Computed values

crystal	space group	system	method	remark	result	expt.
L11 NiCu	No. 166	-	MEAM (force field)	-	volume 11 Å³ per atom	-
Cd4Zn2SeS5	P3m1	-	GGA-PBEsol	-	elastic constant C13 44.59 GPa; elastic constant C33 113.9 GPa; elastic constant C44 16.60 GPa; Poisson's ratio (Hill average) 0.356; longitudinal speed of sound in a polycrystal 4.292 km/s; transverse speed of sound in a polycrystal 2.029 km/s	-
yavapaiite-type BaMoP2O8	-	-	r²SCAN+rVV10	doubtful: differences from other cells or methods may come from unequal k-meshes, smearings or other settings	largest spin moment on one atom 1.770 μB	ordered moment = 1.42 μB (monoclinic yavapaiite-type, for Mo, 1.5 K, neutron powder diffraction)
CsAuC2N2	R-3	-	LAK	-	hole mass (harmonic mean over directions) 1.728 m_e	-
CuAu-type NaBi	-	at 0.5 GPa	CHGNet 0.3.0 (machine-learned potential)	without LO-TO splitting	highest zone-center phonon 111 cm⁻¹	-
Nb2N3	P-3m1	-	PET-OMat-S (machine-learned potential)	-	elastic constant C44 146.8 GPa; Poisson's ratio (Hill average) 0.263; longitudinal speed of sound in a polycrystal 8.556 km/s; transverse speed of sound in a polycrystal 4.852 km/s; elastic Debye temperature 729.4 K	-
Al1 Ba1 La1 O6 Ti1	No. 216	-	GGA-PBE	-	volume 12 Å³ per atom	-
Cd1 Si1 Zn1	No. 187	at 12 GPa	SCAN	-	density of states within about 0.2 eV of the Fermi level 0.293 states/eV per atom	-
Bi1 In1 Pt6	No. 123	-	r²SCAN	-	density of states within about 0.2 eV of the Fermi level 0.395 states/eV per atom	-
Li3Zn2Bi2	C2/m	-	GGA-PBEsol	-	volume 20 Å³ per atom	-
Ba4 Mn1 Nb1 O8	No. 65	-	PBE+U	-	formation energy -3.0 eV per atom	-
S1 Se1 Sn4 Te2	No. 6	+1.6% biaxial strain in the (001) plane	MACE-MPA-0 (machine-learned potential)	doubtful: it relaxed to a cell whose proportions differ from the given one's by over 8%	volume 31 Å³ per atom	-
Al2 Ga1 In1 Se6	No. 8	-	GLLB-SC	doubtful	hole mass (harmonic mean over directions) 0.766 m_e	-
Ge6 Si1 Sn1	No. 6	-	GGA-PBE	-	formation energy 0.0 eV per atom	-
CaScMnO4	P212121	-	PBE+U	-	formation energy -3.0 eV per atom	-
Al2 As3 Ga3 N2	No. 160	-	r²SCAN	-	density of states within about 0.2 eV of the Fermi level 0.055 states/eV per atom	-
Al1 La2 O6 Ru1	No. 123	-	WC	-	density of states within about 0.2 eV of the Fermi level 0.347 states/eV per atom	-
Bi2 Ge1 Sb2 Te7	No. 156	+1% biaxial strain in the (0001) plane	DFT-LDA	-	calculated smallest direct gap 0.186 eV	-
L10 FeNi	No. 123	-	DFT-LDA	-	magnetic moment 1.5 μB per atom	FeNi (alloy, Fm-3m): saturation moment per atom = 1.64 μB (magnetic induction)
FeCoPd2B4	Pm	-	DFT-LDA	-	calculated band gap 0.0 eV	-
Ag1 Bi1 Li2	No. 216	+1.5% uniaxial strain along [001]	PET-OMat-S (machine-learned potential)	-	energy relative to the unstrained cell 0.031 meV/atom; uniaxial stress, positive in tension 0.022 GPa	-
As1 Te1	No. 225	-	DFT-LDA	-	formation energy 0.1 eV per atom	-
Zn3Cd4SeTe6	Cm	-	GGA-PBEsol	-	density 5.797 g/cm³; mean distance to the nearest neighbour 2.643 Å; lattice constant a 14.65 Å; lattice constant b 4.412 Å; lattice constant c 13.27 Å; β of the conventional cell 95.86 °	-
N3 Sc2 Y1	No. 164	+2% uniaxial strain along [0001]	PBEsol0	doubtful: the step to a band edge, which was taken from another method's bands, may not hold here	calculated band gap 1.5 eV	-
indium arsenide	-	-2% biaxial strain in the (001) plane	GGA-PBE	doubtful: it includes the strain energy of another functional's geometry	energy relative to the unstrained cell 13.71 meV/atom	-
SrHfO3	Imma	-	vdW-DF-cx	doubtful: it includes the strain energy of another functional's geometry	formation energy -3.7 eV per atom	SrHfO3 (monoclinic): formation enthalpy = -1827 kJ/mol
Al2 As1 Sb1	No. 160	-	GGA-PBE	-	formation energy -0.3 eV per atom	-
Ni2AlSb	P4mm	-1.5% biaxial strain in the (100) plane	GGA-PBE	doubtful	energy relative to the unstrained cell 2.618 meV/atom	-
Ba2 O6 Pb1 Sn1	No. 123	-	SevenNet-l3i5 (machine-learned potential)	-	bulk modulus 120 GPa	-
cubic tungsten trioxide	-	-	PET-OMAD-S (machine-learned potential)	-	volume 14 Å³ per atom	WO3 (P21/c): volume = 13.22 Å³/atom (diffraction)
Al2 In1 La2 Sb1	No. 44	-	r²SCAN	-	lowest optical phonon at the zone centre (negative if imaginary) -42.93 cm⁻¹	-
cadmium sulfide	No. 186	on the lattice of CdSe	GGA-PBE	-	calculated band gap 0.8 eV	unstrained CdS (wurtzite, P63mc): band gap = 2.41 eV (300 K)